Simulation summary

formula, space group, system, functional, remark, result, lab value
Bi5SbWO12, P1, +4.5% biaxial strain in the (010) plane, HSE06, -, calculated lowest direct bandgap 3.550 eV, -
CoIrPt8, P4/m, -, HSE06, doubtful, ω_max(Γ) of the simulation cell 199.0 cm-1, -
MnIn, P6/mmm, -1% uniaxial strain along [11-20], SevenNet-0 (machine-learned potential), -, lowest optical-branch frequency at the BZ center (negative for an imaginary mode) 42.53 cm-1, -
MgCdSi2Sb2P2, C2, -, r²SCAN, doubtful, direction-averaged optical dielectric constant 10.85; orientationally averaged refractive index in the long-wavelength limit 3.294, -
ZrCu2Ga, Fm-3m, -0.75% uniaxial strain along [111], HSE06, without LO-TO splitting, top zone-centre optical mode 217 cm-1, -
Y3Cu2PdIn3, P-62m, -, PBEsol, -, θ_D^el 289.9 K, -
Zr2Pd2LiAg, Amm2, -, PBEsol, -, V/N 17.2 Å³/atom, -
Rh3Pt, Pm-3m, -, PBEsol+DMFT, -, calculated bandgap 0.00 eV, -
RbTaSI4, C2, -, r2SCAN+D3(BJ), -, mean distance between the I site and its first-shell neighbors 2.780 Å, -
BaLaPd2P2, P-3m1, at 1.5 GPa, HSEsol+SOC, -, calculated bandgap 0.00 eV, -
Cu3Co, R-3m, -, vdW-DF-C09, -, N(E) within ~0.2 eV of E_F 0.818 states/eV per atom; mean Fermi speed 3.280 10⁵ m/s; spin polarization P close to the Fermi level -55.46 %; maximum local spin moment 1.402 μB, -
Ni2PdGe, P4/mmm, -, HSE06, -, lowest optical-branch frequency at the BZ center (negative for an imaginary mode) 80.36 cm-1, -
HgCd3S2Se2, Pmm2, -, LDA, doubtful: the gap is so narrow that the bands may be crossed or inverted, calculated lowest direct bandgap 0.102 eV, -
Zn4VPN6, Cm, -, TASK, -, calculated lowest direct bandgap 2.133 eV, -
C14 Laves phase Na2K, -, -, PET-OMAD-S (machine-learned potential), -, V/N 46.7 Å³/atom, volume = 49.76 Å³/atom (diffraction)
cotunnite-type lead bromide, -, at 6 GPa, DD-r2SCANH, -, calculated bandgap 4.28 eV, "PbBr2 (Pnma) at ambient pressure: band gap = 4.1 eV (8 K, two-photon excitation spectroscopy)"
Pb5S3Se2, R-3m, -, BEEF-vdW, doubtful, m_e* 0.16 m_0, -
Mg6GeO8, Fm-3m, at 3 GPa, G0W0+BSE, -, real part of the complex refractive index at 589 nm with excitonic effects 1.737, -
TiMnCoSn, F-43m, -, HISS, -, lowest optical-branch frequency at the BZ center (negative for an imaginary mode) 242.4 cm-1, -
InGa2AlSb3As, Amm2, -, r2SCANh, -, calculated bandgap 0.71 eV, -
ZnB2O4, Cccm, -, PBEsol+D3(BJ), doubtful: it includes the strain energy of another functional's geometry, E_f -2.03 eV atom⁻¹, -
Nb2Se, P4/nmm, -, HSE12+SOC, -, N(E) within ~0.2 eV of E_F 0.495 states/eV per atom, -
MgNiP, P-6m2, -, LDA, -, V/N 14.1 Å³/atom, -
TiGaSi, Cmcm, -, r2SCAN+SOC, -, E_f -0.52 eV atom⁻¹, -